Calculated properties

Cs<sub>8</sub>AuTl<sub>6</sub>In<sub>5</sub> (R-3c, #167), temperature: 300 | Boltzmann equation in r2SCAN+rVV10 | r²SCAN+rVV10 κ<sub>l</sub>,avg at T = 300 K 0.21 W/(m·K) | lowest directional κ<sub>L</sub> at 300 K (r2SCAN, phonon BTE) 0.20 W/(m·K) | κ<sub>L</sub> anisotropy (max/min) at 300 K from the r²SCAN phonon BTE 1.06 | average phonon linewidth-to-frequency ratio at 300 K from the Boltzmann transport equation with r2SCAN 5.86 % | fraction of the phonon thermal conductivity carried by interband tunneling at 300 K (r2SCAN BTE) 34.44 %
CaPtO3 (R-3) | r2SCAN, quasi-harmonic to first order | direction-averaged linear expansion coefficient α<sub>L</sub>(300 K) computed with the r2SCAN functional 5.4 ×10⁻⁶ K⁻¹ | linear thermal expansivity α averaged from 300 K to 1000 K using the r2SCAN meta-GGA 6.7 ×10⁻⁶ K⁻¹ | average Grüneisen parameter at 300 K (r2SCAN) 0.93 | r2SCAN thermal pressure coefficient at 300 K 2.31 MPa/K; vs lab value: CaPtO3 (Cmcm): Grüneisen parameter = 1.16 (291 K, expansion and compression by neutron powder diffraction)
PtSb<sub>2</sub>Te<sub>5</sub> (R-3m, #166) | r2SCAN+rVV10 | shear elastic modulus 22 GPa | elastic modulus 54 GPa
Sc5Te4Se (I4/mmm) | r2SCAN+rVV10 | E<sub>form</sub> -1.4 eV atom⁻¹
LiWN<sub>2</sub> (P6<sub>3</sub>/mmc, #194) | r2SCAN+rVV10 | E<sub>form</sub> -0.7 eV atom⁻¹
In<sub>4</sub>As<sub>3</sub>Se (I-42m, #121) | r2SCAN+rVV10 | E<sub>form</sub> -0.3 eV atom⁻¹
gallium vanadate (GaVO<sub>4</sub>) (Cmcm, #63) | r2SCAN+U | density 4.46 g/cm³ | energy relative to competing phases -14 meV/atom
YCu<sub>3</sub>Be<sub>2</sub> (P6/mmm, #191), spin-orbit: if heavy | r2SCAN meta-GGA | minimum eigenvalue of the electron-phonon resistivity tensor ρ<sub>e</sub>-ph at 300 K 16.30 uOhm cm | electrical resistivity anisotropy ratio (max/min) 1.03 | electrical resistivity due to phonon scattering at 77 K in the Ziman approximation, using r2SCAN with any correction for spin-orbit interaction 3.03 uOhm cm | temperature coefficient of the phonon-limited resistivity at 300 K (r2SCAN, with any spin-orbit correction) 0.367 % per K | τ<sub>Drude</sub> (300 K, r2SCAN, SOC-corrected where applicable) 6.3 fs | r²SCAN intraband plasma frequency with spin-orbit coupling correction, if any 6.83 eV
TbNiAl<sub>4</sub>Ge<sub>2</sub> (R-3m, #166) | phonons alone in r2SCAN, at 300 K | electron MFP at 300 K from r²SCAN 23.3 nm
Na<sub>2</sub>Sn<sub>2</sub>O<sub>3</sub> (I2<sub>1</sub>3, #199) | r2SCAN+rVV10 | net magnetic moment μ 0.0 μ_B/atom
beta-boron trioxide (Cmc2<sub>1</sub>, #36), temperature: 300, bands: hse06, carriers: electrons, doping: 19 | phonons at Γ and the response to a field (r2SCAN) | static dielectric constant used in AMSET 6.2 | effective phonon energy for polar optical scattering 137 meV
PtPHS (100) surface (Pc, #7) | r2SCAN meta-GGA | surface formation energy 0.1 J/m2
full-Heusler Mn<sub>2</sub>TiAl | revTPSS | E<sub>form</sub> -0.3 eV atom⁻¹
Na<sub>3</sub>SbTe<sub>3</sub> (P2<sub>1</sub>3, #198) | r2SCAN+rVV10 | bulk modulus 18 GPa
CuBe3BS5 (C2221), temperature: 300 | r2SCAN meta-GGA | r2SCAN BTE lattice thermal conductivity along c at 300 K 20.76 W/(m·K)
Sr<sub>5</sub>Ge<sub>2</sub>N<sub>6</sub> (11-1) surface (C2/m, #12) | r2SCAN meta-GGA | surface formation energy 0.7 J/m2